* rhombohedral Ca2Pd3Ge [R-3m], V_Pd⁰ center, under palladium-rich conditions: DFT (r2SCAN) formation enthalpy 1.79 eV
* hexagonal lithium borocarbide [P63/mmc]: hybrid DFT (HSE06) formation energy per atom -0.41 eV per atom
* orthorhombic Ba3BP3O12 [Ibca]: hybrid DFT (HSE06) computed smallest direct gap 6.89 eV
* monoclinic Ti15OsS32 [Cm]: DFT (r2SCAN) average volume per atom 19.6 Å3/atom
* SmCuO2 [R-3m], (01-12) surface: DFT (r2SCAN) specific surface energy 0.75 J m-2
* hexagonal Ti2SiC [P63/mmc], Al_i center: DFT (r2SCAN) (remark: sensitive to the k-mesh, with the framework broken) binding energy of a single interstitial Al atom -1.29 eV
* orthorhombic Cd4OS3 [Pmn21]: r2SCAN+rVV10 average volume per atom 22.4 Å3/atom
* tetragonal CaSc2Ti2Rh5 [P4/mmm]: DFT (r2SCAN) average volume per atom 16.6 Å3/atom
* tetragonal NaTmMo2O8 [P4/nnc]: an optimally tuned hybrid (remark: 4f levels left out) computed energy gap 5.04 eV
* orthorhombic YAlGe(0 0 1) surface [Cmcm]: DFT (r2SCAN) vacuum work function 4.00 eV
* hexagonal HfWSi(11-21) surface [P-62m]: the study of adsorption in HSE06+D4 (starting from r2SCAN's structures) (remark: on one of two sides that nearly tie) HSE06+D4 adsorption energy of hydrogen -1.38 eV
* monoclinic strontium gallate [P21/c]: DFT (r2SCAN) average volume per atom 14.3 Å3/atom [observed: volume = 14.42 Å³/atom (diffraction)]